Calculated properties

Ag2CO3 (silver carbonate) (#11), ε_[010] = -2.4%, uniaxial by DFT (PBEsol) (remark: doubtful) → reciprocal of the direction-averaged inverse hole effective mass 1.068 m₀
MgCd2GeO4 (Amm2) by DFT (PBE) (remark: doubtful: the gap is so narrow that the bands may be inverted) → reciprocal of the direction-averaged inverse hole effective mass 0.975 m₀
TiS (titanium monosulfide) (#194) by DFT (PBE) → density of states within about 0.2 eV of the Fermi energy 0.626 states/eV per atom, avg. Fermi velocity v_F 2.655 10⁵ m/s
ordered Hf0.6Zr0.4C (#166) by DFT (PBEsol) → density of states within about 0.2 eV of the Fermi energy 0.148 states/eV per atom
Sn2SrPbO6 (#225) by MACE-MPA-0 (machine-learned potential) (remark: without LO-TO splitting) → highest phonon wavenumber at q = 0 (without LO–TO splitting) 737 cm-1
ordered Zr0.5Ti0.5O2 (#115) by GW (G0W0 from LDA) → calculated E_gap 4.0 eV [measured: Zr0.5Ti0.5O2 (alloy, Pbcn): band gap = 3.65 eV (diffuse reflectance at room temperature)]
CuGaO2 (copper gallium oxide) (#65) by DFT (PBE) → lattice constant a 7.717 Å, b 8.629 Å, unit-cell edge length c 3.126 Å, volumetric mass density 5.274 g/cc, average nearest-neighbor distance ⟨d_NN⟩ 1.938 Å [measured: CuGaO2 (R-3m): density = 6.034 g/cm³ (X-ray)]
Ni3Si (Pm-3m), on the lattice of Ni3Ge by PW91 → avg. Fermi velocity v_F 1.552 10⁵ m/s, G_VRH 80.92 GPa, modulus of elasticity (Hill average) 206.8 GPa, c11 238.4 GPa, c12 113.9 GPa, c44 96.41 GPa [measured: unstrained Ni3Si (Pm-3m): Young's modulus = 139.3 GPa]
CdGe2Br6 (#164) by rVV10 (remark: without LO-TO splitting) → highest phonon wavenumber at q = 0 (without LO–TO splitting) 204 cm-1
ordered Ga0.75Al0.25As (#25), (100) biaxial strain, ε = +1% by DFT (PBEsol) → CBM effective mass 0.04 m₀
CuTi (#187), (0001) biaxial strain, ε = -0.8% by WC → calculated E_gap 0.0 eV
10H-ZnS (P63mc), -1.5% uniaxial strain along [11-20] by DFT (PBEsol) → mean transverse normal strain 0.456 %